formula & symmetry & case & theory & remark & mean atomic volume [Å³/atom] & experiment \\
\hline
cubic CaGeF6 & Fm-3m & at 4 GPa & SevenNet-l3i5 (machine-learned potential) & - & 16 & - \\
2H-SiC & - & -1.5% uniaxial strain along [0001] & GFN1-xTB (tight binding) & - & 11 & unstrained SiC (P63mc): volume = 10.34 Å³/atom (diffraction) \\
monoclinic In3Te2S2 & C2/m & - & hybrid DFT (HSE06) & - & 27 & - \\
tetragonal calcium gallium aluminum sulfide CaGaAlS4 & P4/nbm & - & DFT (PBEsol) & - & 21 & - \\
orthorhombic Zn3MgNa2Rb2P4 & Fmm2 & - & DFT (r2SCAN) & - & 23 & - \\
monoclinic sodium lithium gold fluoride NaLiAu2F8 & C2/m & +2.4% biaxial strain in the (001) plane & PBE0 & - & 15 & - \\
tetragonal dysprosium iridium silicide DyIrSi3 & I4mm & +2% uniaxial strain along [100] & DFT (PBEsol) & - & 17 & - \\
tetragonal potassium gallium fluoride KGaF4 & P4/mmm & - & DFT (PBEsol) & doubtful: two programs disagree under PBEsol & 16 & KGaF4 (Pnma): volume = 14.56 Å³/atom (diffraction) \\
hexagonal hafnium aluminum boride Hf2AlB6 & P6/mmm & - & LDA+SOC & - & 9 & - \\
tetragonal scandium silver sulfide ScAgS2 & P-421m & - & DFT (r2SCAN) & - & 19 & - \\
monoclinic ZrTl2Cl4IBr & Cm & +3% biaxial strain in the (001) plane & DFT (PBEsol) & - & 32 & - \\
rhombohedral titanium tin platinum sulfide TiSnPtS6 & R3 & at 8 GPa & rev-vdW-DF2 & - & 18 & - \\
cubic beryllium selenide BeSe2 & Pa-3 & - & ωB97X & - & 18 & - \\
rhombohedral sodium silver indium chloride NaAg2InCl6 & R3 & -1.5% biaxial strain in the (0001) plane & DFT (r2SCAN) & - & 24 & - \\
tetragonal Ga2MgGeN4 & I-42m & - & PET-MAD-S 1.6 (machine-learned potential) & - & 12 & - \\
CsInBr2 & R-3m & - & hybrid DFT (HSE06) & - & 43 & - \\
tetragonal double perovskite WCdSr2O6 & I4/m & at 6 GPa & DFT (PBEsol) & - & 13 & - \\
tetragonal beryllium copper aluminum telluride Be2CuAlTe4 & I-42m & - & HISS & - & 25 & - \\
ZrRu2Sn & Fm-3m & +1% biaxial strain in the (001) plane & DFT (r2SCAN) & - & 17 & - \\
tetragonal Zr-Pd-Au compound ZrPd2Au & I4/mmm & - & DFT (PBEsol) & - & 16 & - \\
TiTaMo2 & F-43m & - & TPSS & - & 16 & - \\
LaAl2Si2 & P-3m1 & +2% biaxial strain in the (0001) plane & DFT (PBEsol) & - & 22 & - \\
alpha-Ta2C & P-3m1 & +0.8% biaxial strain in the (11-20) plane & MACE-MPA-0 (machine-learned potential) & - & 14 & unstrained Ta2C (P-3m1): volume = 13.77 Å³/atom (293 K, diffraction) \\
cubic gold silicide Au7Si & Fm-3m & - & DFT (PBEsol) & - & 17 & - \\